Ag2AlBS4 [I-4], gallium on the boron site, site fraction 1/5 by DFT-HSE06 → calculated largest spacing between adjacent energy levels near the Fermi level 3.106 eV, calculated energy separation between the highest filled and lowest empty states 3.106 eV
ordered Mg0.5Cd0.25Zn0.25Te [Amm2], aluminum on the cadmium site, site fraction 1/4 by DFT-HSE06 → calculated largest spacing between adjacent energy levels near the Fermi level 2.176 eV, calculated energy separation between the highest filled and lowest empty states 0.000 eV
β-NaFeO2-type ZnGeN2, copper on the zinc site, site fraction 1/8 by DFT-PBEsol → calculated largest spacing between adjacent energy levels near the Fermi level 1.275 eV, calculated energy separation between the highest filled and lowest empty states 0.000 eV [measured: undoped ZnGeN2 (Pna21): band gap 3.42 eV (powder)]
ordered Mg0.125Cd0.125Zn0.75O [P3m1], neutral zinc monovacancy (site 2 of 2), 32-atom simulation cell by DFT-HSE06 → calculated largest spacing between adjacent energy levels near the Fermi level 1.387 eV, calculated energy separation between the highest filled and lowest empty states 0.420 eV, net spin magnetic moment per cell 2 μ_B, largest atomic spin magnetic moment 0.609 μ_B
ScInGaN3 [P3m1], Y substituting for Sc (site 2 of 2), 1 in 6 by HISS → calculated largest spacing between adjacent energy levels near the Fermi level 2.734 eV, calculated energy separation between the highest filled and lowest empty states 2.734 eV
Pb3HfZr2O9 [P3m1] by DFT-r2SCAN → calculated largest spacing between adjacent energy levels near the Fermi level 3.562 eV, calculated energy separation between the highest filled and lowest empty states 3.562 eV
PdSeO3, neutral palladium monovacancy in a sheet, 40-atom simulation cell by r2SCAN+rVV10 → calculated largest spacing between adjacent energy levels near the Fermi level 0.437 eV, calculated energy separation between the highest filled and lowest empty states 0.298 eV
ordered Ga0.6Al0.4As [I-4m2], germanium on the gallium site (site 2 of 2), site fraction 1/9 by DFT-HSE06 → calculated largest spacing between adjacent energy levels near the Fermi level 1.446 eV, calculated energy separation between the highest filled and lowest empty states 0.000 eV [measured: Ga0.6Al0.4As (alloy, F-43m): band gap 1.92 eV (film, 296 K, band-edge photoluminescence peak energy, composition by AES)]
AgAlS2 [P3m1], Cr substituting for Ag, 1 in 9 by DFT-HSE06 → calculated largest spacing between adjacent energy levels near the Fermi level 1.840 eV, calculated energy separation between the highest filled and lowest empty states 1.840 eV, net spin magnetic moment per cell 5 μ_B, largest atomic spin magnetic moment 4.154 μ_B [measured: undoped AgAlS2 (I-42d): band gap 3.13 eV (single crystal, room-temperature gap)]
Ba2ZnNAs [P21/m], neutral interstitial arsenic, 30-atom simulation cell by DFT-PBEsol → calculated largest spacing between adjacent energy levels near the Fermi level 0.628 eV, calculated energy separation between the highest filled and lowest empty states 0.000 eV
SrB2S4 [R-3] by HSE12s → calculated largest spacing between adjacent energy levels near the Fermi level 3.857 eV, calculated energy separation between the highest filled and lowest empty states 3.857 eV
LiN3 [R-3m] by DFT-HSE06 → calculated largest spacing between adjacent energy levels near the Fermi level 4.910 eV, calculated energy separation between the highest filled and lowest empty states 4.910 eV